First-principles data

monoclinic ordered In0.5Al0.5Sb (space group Cm), in the InGaSb2 lattice; r2SCAN (remark: doubtful); mean Fermi velocity: 8.783 10⁵ m/s
orthorhombic ordered Ba0.5Sr0.5PbO3 (space group Imm2); PBE+U (remark: doubtful); hole mass (harmonic mean over directions): 2.046 m_e
orthorhombic ordered Nb0.25Ta0.75O2 (space group Immm); LAK (remark: doubtful: it includes the strain energy of another functional's geometry); formation energy: -2.9 eV/atom
tetragonal ordered SrZr0.5Ti0.5O3 (space group P4mm); SevenNet-l3i5 (machine-learned potential); energy relative to the Pmm2 structure: 4.49 meV/atom
tetragonal TaVO5 (space group I4mm); r2SCAN; density: 4.352 g/cm³; mean distance to the nearest neighbour: 1.800 Å; lattice constant a: 5.102 Å; lattice constant c: 9.144 Å; mean distance from the V site to its 5 nearest neighbours: 1.793 Å
tetragonal MnCoPt6 (space group P4mm), +1.5% [100] uniaxial strain, lateral dimensions fixed; PBEsol; density of states within about 0.4 eV of the Fermi level: 1.133 states/eV per atom; largest spin moment on one atom: 3.683 μB; energy relative to the unstrained cell: 3.639 meV/atom; uniaxial stress, positive in tension: 5.224 GPa
rhombohedral AlGaSe2Te (space group R3m); r²SCAN+D3(BJ)-ATM; formation energy: -0.5 eV/atom
monoclinic GeHfO4 (space group P2_1/m), +3% [100] uniaxial strain; PBEsol; longest distance from O to its first shell of neighbours: 2.104 Å; mean transverse strain: -0.568 %
VMo2TaC4 (space group R3m), -1.5% biaxial strain in the (10-10) plane; PBE; volume: 10 Å³/atom
rhombohedral AgInAsI (space group R3m), under biaxial strain of -4.5% in the (11-20) plane, other dimensions fixed; LDA; mean distance to the nearest neighbour: 2.514 Å; shortest distance from As to its first shell of neighbours: 2.424 Å; longest distance from As to its first shell of neighbours: 2.524 Å
Co2MoVP4 (space group P-6m2), +1.5% uniaxial strain along [0001]; PBE; density of states within about 0.2 eV of the Fermi level: 0.466 states/eV per atom; energy relative to the unstrained cell: 2.303 meV/atom; uniaxial stress, positive in tension: 3.880 GPa
orthorhombic ordered Ga0.5Al0.5Sb0.25As0.75 (space group Fmm2); PET-MAD-S 1.6 (machine-learned potential); volume: 24 Å³/atom
c-HfO2; B3LYP; calculated smallest direct gap: 5.840 eV; vs measured: HfO2 (phase not stated): smallest direct gap 5.9 eV
TeMoO6 (space group P4/mmm); LAK (remark: doubtful: it includes the strain energy of another functional's geometry); formation energy: -1.5 eV/atom
hexagonal CeIr5 (space group P6/mmm); MACE-MPA-0 (machine-learned potential); volume: 18 Å³/atom; vs measured: volume 17.43 Å³/atom (diffraction)
beta-FeB, under biaxial strain of -1% in the (001) plane; r2SCAN; density of states within about 0.2 eV of the Fermi level: 0.564 states/eV per atom; spin polarisation near the Fermi level: -41.24 %; largest spin moment on one atom: 2.061 μB; vs measured: unstrained FeB (Pnma): ordered moment 1.1 μB (for Fe, 4 K, magnetisation)